A sheet of InS in P63/mmc (2 layers) was studied in DFT-HSE06, where its calculated E_gap equals 2.3 eV. In experiments on bulk InS (β, orthorhombic, Pnnm), the band gap is 2.07 eV (indirect).
Within WC, Mg2Zn5CdO8 in #6 is found to have a calculated E_gap of 1.0 eV.
InSbSe3 in #160 was studied in DFT-HSE06, where its calculated E_gap equals 0.6 eV. As measured, InSbSe3 (Pnma) has a band gap of 0.92 eV (optical measurement).
SnS in #62 was studied in HSE06@PBE, where its calculated E_gap equals 1.1 eV. When it is measured, the band gap is 1.16 eV (orthorhombic (GeS-type, Pnma), single crystal, 20 K, x-polarised optical absorption).
Within PW91, β-NaFeO2-type MgSiN2 is found to have a calculated E_gap of 4.0 eV. Experiment gives it a band gap of 5.6 eV (wurtzite-type superstructure, orthorhombic, powder, X-ray absorption and emission spectroscopy).
A nanosheet of SnGeTe4 was studied in DFT-PBE, where its calculated E_gap equals 0.0 eV.
2H-SnS2 in #164 was studied in HSE06@PBE, where its calculated E_gap equals 2.0 eV. In the lab, it shows a band gap of 2.28 eV (single crystal, XPS and inverse photoemission).
Within DFT-r2SCAN, a (010) slab of Sc2GeHfO7 in #8 (13.2 Å film) is found to have a calculated E_gap of 4.4 eV.
Within AM05, δ1-MoN is found to have a calculated E_gap of 0.0 eV. In experiments on MoN (phase not stated), the band gap is 0 eV (a metal, no gap).
Within DFT-PBE, RbSnBr3 in #166 is found to have a calculated E_gap of 0.6 eV.
Within DFT-r2SCAN, a (010) slab of MgCdZn2O4 in #38 (8.0 Å film) (remark: doubtful: so small a gap may close between the k-points) is found to have a calculated E_gap of 0.0 eV.
GaAs was studied in DFT-PBE (remark: doubtful: the gap is so narrow that the bands may be crossed or inverted), where its calculated E_gap equals 0.1 eV. Measurements on it find a band gap of 1.43 eV (bulk).